Calculated properties

Crystal  Space group  Method  Isotropic shear modulus [GPa]  Isotropic Young's modulus [GPa]  Isotropic Poisson's ratio  Elastic constant C11 [GPa]  Elastic constant C12 [GPa]  Elastic constant C13 [GPa]  observed
α-Mg₃Bi₂  P3̄m1  rev-vdW-DF2  15.8  41.4  0.315  62.0  32.3  19.2  shear modulus = 13.4 GPa (resonant ultrasound spectroscopy), Young's modulus = 36 GPa (by resonant ultrasound spectroscopy)
hP12-WB₂  -  vdW-DF-cx  226  553  0.221  601  152  194  -
hcp Sc  -  rev-vdW-DF2  33.6  84.1  0.253  105  38.6  29.7  shear modulus = 29.4 GPa (298 K), Young's modulus = 74.4 GPa (hexagonal), Poisson's ratio = 0.279 (α), C11 = 99.3 GPa (single crystal), C12 = 39.7 GPa (hcp, 300 K), C13 = 29.4 GPa (hcp, single crystal, 298 K)
Ni31Si12  P321  r²SCAN+D3  79.9  215  0.346  356  189  164  Ni31Si12 (P321): Young's modulus = 177 GPa (average for polycrystalline thin film)
calcite-type FeCO₃  -  r²SCAN+rVV10  48.5  129  0.335  237  124  87.7  shear modulus = 51 GPa (siderite, isotropic polycrystalline average), Poisson's ratio = 0.32 (siderite, isotropic polycrystal average), C11 = 229 GPa (by Brillouin spectroscopy), C12 = 112 GPa (by Brillouin spectroscopy), C13 = 75 GPa (by Brillouin spectroscopy); FeCO3 (siderite, R-3c): Young's modulus = 125 GPa (film, 298 K, average, polycrystalline corrosion scale grown on carbon steel, Vickers micro-indentation)
Mo2N  I41/amd  revTPSS  101  275  0.357  604  146  243  Mo2N (fcc, Fm-3m): Young's modulus = 401 GPa (film, nanoindentation)
alpha-NbO2  I41/a  HSE06 hybrid DFT  99.6  263  0.319  430  106  176  shear modulus = 97.19 GPa (tetragonal, 296 K, Hill average from single-crystal constants, ultrasonic pulse), Poisson's ratio = 0.319 (tetragonal, 296 K, Hill average from single-crystal constants, ultrasonic pulse), C11 = 433 GPa (single crystal, 293 K), C12 = 93 GPa (295 K, ultrasonic velocities), C13 = 171 GPa (single crystal, 293 K)
Na3Li(SO4)2·6H2O  R3c  B3LYP  15.1  38.8  0.283  52.2  21.3  17.1  -
Lu  P6₃/mmc  revPBE  29.8  72.9  0.223  86.5  28.2  19.7  shear modulus = 27.2 GPa (hcp), Young's modulus = 68.6 GPa (CRC handbook value), Poisson's ratio = 0.261 (hcp, 300 K), C11 = 86.23 GPa (single crystal, ultrasonic), C12 = 32 GPa (single crystal, ultrasonic), C13 = 28 GPa (hcp, single crystal, 300 K, adiabatic)
scheelite-type LiGdF₄  -  vdW-DF2  30.9  81.6  0.321  107  51.6  58.1  -
half-Heusler GdPdBi  -  B3LYP  34.9  90.4  0.296  117  52.3  52.3  Young's modulus = 102 GPa (half-Heusler, polycrystal, spark plasma sintered, PEM)
corundum-type V₂O₃  R3̄c  DFT-LDA  111  292  0.311  358  164  216  shear modulus = 81.2 GPa (α-Al2O3 type (trigonal), single crystal, 298 K, Hill average, ultrasonic pulse), Poisson's ratio = 0.294 (α-Al2O3 type (trigonal), single crystal, 298 K, Hill average, ultrasonic pulse), C11 = 256 GPa (high-temperature metallic phase, 273 K), C12 = 71.5 GPa (high-temperature metallic phase, 298 K), C13 = 148 GPa (trigonal, single crystal, 293 K, ultrasonic)
fcc Pb  -  HSEsol  14.3  39.1  0.372  60.9  46.1  46.1  shear modulus = 5.5 GPa (fcc), Young's modulus = 16 GPa, Poisson's ratio = 0.42 (296 K, sand cast), C11 = 48.8 GPa (fcc, 300 K), C12 = 42.31 GPa (fcc, single crystal, 296 K)
CaCu5-type LaNi₅  -  optB88-vdW  57.0  151  0.320  205  113  91.0  shear modulus = 59.2 GPa (ultrasound), Young's modulus = 162.8 GPa (0 K, resonant ultrasound), Poisson's ratio = 0.31 (ultrasound), C11 = 190 GPa (hexagonal), C12 = 96.9 GPa (hexagonal), C13 = 84.8 GPa (hexagonal)
alpha-AgGaO2  R-3m  SCAN  51.7  140  0.355  264  87.3  81.7  -
LiGaO2  Pna21  rVV10  46.6  119  0.280  169  68.8  52.6  -
rocksalt VN  Fm3̄m  rVV10  141  362  0.281  521  152  152  shear modulus = 159 GPa (isotropic average), Young's modulus = 357 GPa (NaCl type); VN (Fm-3m): Poisson's ratio = 0.256 (film, VRH average of measured elastic constants), C11 = 533 GPa (film, line-focus acoustic microscopy), C12 = 135 GPa (film, line-focus acoustic microscopy)
zincblende HgSe  -  revPBE+D3  10.8  30.2  0.397  55.8  45.5  45.5  shear modulus = 14.8 GPa (isotropic average of measured elastic constants), Poisson's ratio = 0.361 (isotropic average of measured elastic constants), C11 = 59.5 GPa (300 K, 10 MHz ultrasonic pulse-echo), C12 = 44 GPa (300 K)
Nb₂AlC MAX phase  P6₃/mmc  revTPSS  122  301  0.230  331  100  125  shear modulus = 117 GPa (polycrystal, ultrasonic speeds of sound), Young's modulus = 286 GPa (polycrystal, ultrasonic speeds of sound), Poisson's ratio = 0.21
rock-salt EuTe  Fm-3m  revPBE  21.5  51.9  0.207  77.0  5.8  5.8  C11 = 93.6 GPa (single crystal, 77.6 K, ultrasonic velocities), C12 = 6.7 GPa (77.6 K)
spinel MnFe₂O₄  -  LAK  66.5  175  0.319  222  131  131  -
CaWO4  I41/a  HSE06 hybrid DFT  35.7  92.8  0.300  141  57.1  44.9  shear modulus = 37.23 GPa (tetragonal, 293 K, Hill average of single-crystal elastic constants), Young's modulus = 96 GPa, Poisson's ratio = 0.293 (tetragonal, 295 K, Hill average of single-crystal elastic constants), C11 = 141 GPa (scheelite, single crystal, 298 K), C12 = 55.4 GPa (single crystal, 293 K), C13 = 50.4 GPa (single crystal, 293 K)
cubic Mg₂Sn  -  HSE06 hybrid DFT  34.5  82.9  0.200  86.5  25.9  25.9  shear modulus = 34.2 GPa (Voigt average from measured stiffnesses), C11 = 82.4 GPa (sound velocities), C12 = 20.8 GPa (sound velocities)
chalcopyrite CuGaS₂  -  BEEF-vdW  34.4  88.4  0.286  96.5  53.9  54.9  -